Calculated properties

Hg2ZnSeTe2 (Cm), (010) surface, 4.4 Å film
functional: r²SCAN
electron affinity: 3.6 eV

In3Al2P4As (Imm2), (100) surface, 8.1 Å film
functional: HSE
electron affinity: 3.9 eV

monoclinic Li1 Na1 Se2 Zn1 (001) (#12), slab thickness = 7.9 Å
functional: r2SCAN+D3(BJ)-ATM
electron affinity: 2.3 eV

Rb$_{2}$RuI$_{6}$ (111) (Fm$\bar{3}$m), 19.1 Å thin film
functional: HISS
electron affinity: 4.8 eV

HfS$_{2}$Br$_{2}$ (C2/m), 2D sheet, layer count 2
functional: HSE06+D3
electron affinity: 4.0 eV

Pt$_{3}$NiO$_{8}$, neutral vacant Pt site in a sheet, 36-atom simulation cell
functional: BEEF-vdW
electron affinity: 7.5 eV

VBiO3 (Pnma), (100) surface, 11.2 Å film
functional: r²SCAN
electron affinity: 3.6 eV

ilmenite-type CaSnO$_{3}$ (10$\bar{1}$1), 9.1 Å thin film
functional: r2SCAN+rVV10+SOC
electron affinity: 2.5 eV

BeCdSe$_{2}$ (100) (Pna2$_{1}$), 16.8 Å thin film
functional: HISS
electron affinity: 3.4 eV

Hf$_{2}$ZrTiSe$_{8}$ (P2), 2D sheet, layer count 2
functional: r2SCAN+D3(BJ)
electron affinity: 5.3 eV

ZrS$_{2}$ (R$\bar{3}$m), 2D sheet, layer count 5
functional: MS2
electron affinity: 5.4 eV

BiSeI (P2$_{1}$/m), 2D sheet, layer count 2
functional: TASK
electron affinity: 4.0 eV
experiment: BiSeI (Pnma): electron affinity = 4.1 eV (film, UPS ionisation energy minus the measured optical gap)

Cs$_{2}$BaCd$_{2}$Te$_{4}$ (010) (C2/m), 7.1 Å thin film
functional: PBEsol+D3(BJ)
electron affinity: 2.4 eV

CaHI (P4/nmm), 2D sheet, layer count 2
functional: HSE06+D3
electron affinity: 2.4 eV

FrLuSe$_{2}$, (11$\bar{2}$0) slab, approximately 8 Å thick, indexed in the unit cell of the ordered structure
functional: r²SCAN
electron affinity: 1.8 eV

MgZn$_{2}$O$_{3}$ (10$\bar{1}$0) (P$\bar{3}$m1), 10.4 Å thin film
functional: TM
electron affinity: 5.2 eV

CuHg$_{2}$InSe$_{4}$ (010) (Cm), 10.5 Å thin film
functional: r²SCAN
electron affinity: 4.5 eV

Pb$_{4}$SnS$_{4}$Se (010) (Cm), 6.3 Å thin film
functional: HSE
electron affinity: 3.6 eV

NaTaBr6 (C2/m), sheet, 1 layer
functional: r2SCAN+D3(BJ)
electron affinity: 4.9 eV

CdIn4As4Se (R3m), (11-20) surface, 4.3 Å film
functional: r²SCAN
electron affinity: 3.5 eV

lautite (CuAsS), (110) slab, 5.3 Å thin film
functional: GGA-PBEsol
electron affinity: 4.8 eV

ordered Ge$_{0.75}$Si$_{0.25}$ (110) (I$\bar{4}$2d), 4.0-Å-thick slab passivated with hydrogen
functional: r2SCAN+D3(BJ)
electron affinity: 2.6 eV

SnTeS$_{4}$ (Pmn2$_{1}$), 2D sheet, layer count 3
functional: TPSS
electron affinity: 5.1 eV

CrSbSe (001) (P2$_{1}$3), 12.6 Å thin film
functional: HSE
electron affinity: 4.6 eV

CsCl$_{2}$ (010) (C2/m), 11.8 Å thin film
functional: HSE03
electron affinity: 3.5 eV

LiBiF4 (I41/a), (001) surface, 5.6 Å film
functional: HSE
electron affinity: 2.7 eV

YSc2N3 (Cmcm), (100) surface, 11.4 Å film
functional: TASK
electron affinity: 1.4 eV

GaAlN2 (Cm), (010) surface, 4.7 Å film
functional: rev-vdW-DF2
electron affinity: 4.0 eV

HfZrPtSe$_{6}$ (Cm), 2D sheet, layer count 2
functional: LDA
electron affinity: 5.0 eV

InSiTeS$_{2}$, 2D sheet
functional: PBEsol+D3(BJ)
electron affinity: 4.4 eV

ordered Cs$_{0.8}$K$_{0.2}$Au (110) (P4/mmm), 8.8 Å thin film
functional: r²SCAN
electron affinity: 2.4 eV

Ca$_{2}$AsH (100) (P4/nmm), 8.7 Å thin film
functional: HSE
electron affinity: 1.3 eV